Computed values

| compound | space group | case | lab value | method | result |
|---|---|---|---|---|---|
| Dy2SiTe | R-3m | - | - | DFT (PBE) | mean atomic volume 27.3 Å3/atom |
| monoclinic K2C2O5 | P2_1 | - | - | hybrid DFT (HSE06) | theoretical bandgap energy 7.01 eV |
| orthorhombic TlAuS | Cmcm | - | - | vdW-DF3-opt2 | theoretical bandgap energy 0.50 eV |
| hexagonal KLiSO4 | P6_3 | - | volume 14.12 Å³/atom (diffraction) | r²SCAN0 | mean atomic volume 13.8 Å3/atom |
| trigonal Hf3Te2S4 | P-3m1 | - | - | r²SCAN+rVV10 | mean atomic volume 24.9 Å3/atom |
| orthorhombic CsCr2Br7 | Fdd2 | - | - | DFT (PBE) | mass per unit volume 4.16 g/cm3; signed distance to the hull of all other phases (positive above) 56 meV atom⁻¹; atomization energy per atom 2.84 eV/atom |
| trigonal Bi4GeTe7 | P3m1 | - | Bi4GeTe7 (P-3m1): band gap 0.21 eV (electrical resistivity) | hybrid DFT (HSE06) | theoretical bandgap energy 0.32 eV |
| rhombohedral LaGaO3 | R-3c | compare: mixture | - | LDA against the same mixture | LDA energy relative to the mixture of competing phases -36 meV atom⁻¹ |
| monoclinic Sr2CoGaO5 | Cc | - | - | r²SCAN+U | mean atomic volume 13.4 Å3/atom |
| trigonal NaLiSiH6 | P-31c | - | - | DFT (r2SCAN) | formation energy from the elements -0.17 eV/atom |
| trirutile-type Li2MoF6 | P42/mnm | - | - | DFT (r2SCAN) | largest local moment 1.08 Bohr magnetons; saturation magnetisation μ_0M_s 0.23 T; energy of the lowest non-ferromagnetic order relative to the ferromagnetic state 0.0 meV per magnetic atom |
| tetragonal RbMn2SbS | I4mm | - | - | r²SCAN+rVV10 | largest local moment 3.93 Bohr magnetons; saturation magnetisation μ_0M_s 0.00 T; energy of the lowest non-ferromagnetic order relative to the ferromagnetic state -404 meV per magnetic atom |
| monoclinic LiLuO2 | P2_1/c | - | - | DFT (r2SCAN) | mean atomic volume 10.5 Å3/atom |
| tetragonal TlBiFeO3Cl | P4/nmm | - | - | r²SCAN+U+rVV10 | net spin moment 0.00 μB per atom |
| orthorhombic TiGa2 | Cmcm | - | - | DFT (r2SCAN) | mean atomic volume 15.8 Å3/atom |
| tetragonal BaMnBeAs2 | P4/nmm | - | - | r²SCAN+rVV10 | mean atomic volume 21.2 Å3/atom |
| tetragonal LiRhBe | P4/nmm | - | - | DFT (r2SCAN) | mass per unit volume 5.20 g/cm3; atomization energy per atom 3.94 eV/atom; total DOS at the Fermi energy 0.46 per eV per atom |
| tetragonal YCo3Si | P4mm | spin-paired calculation | - | DFT (r2SCAN) | mean atomic volume 14.1 Å3/atom |
| CdS2O7 | C2/c | - | - | DFT (r2SCAN) | net spin moment 0.00 μB per atom |
| alpha-ZrPt | - | spin-paired calculation | - | DFT (r2SCAN) | mass per unit volume 12.42 g/cm3; atomization energy per atom 6.89 eV/atom; total DOS at the Fermi energy 0.378 per eV per atom |
| tetragonal Cu2AlBS4 | I-4 | - | - | DFT (r2SCAN) | r2SCAN high-frequency relative permittivity 6.82 |
| orthorhombic Sr2FeAs2 | Ibam | - | - | r²SCAN+rVV10 | theoretical Eg (direct) 0.45 eV |
| cubic Hf2TcFe | Fm-3m | - | - | DFT (r2SCAN) | net spin moment 0.00 μB per atom |
| monoclinic Ba2Lu2O4Te | P2_1/c | - | - | DFT (PBE) | mass per unit volume 6.72 g/cm3; signed distance to the hull of all other phases (positive above) 45 meV atom⁻¹; atomization energy per atom 5.90 eV/atom |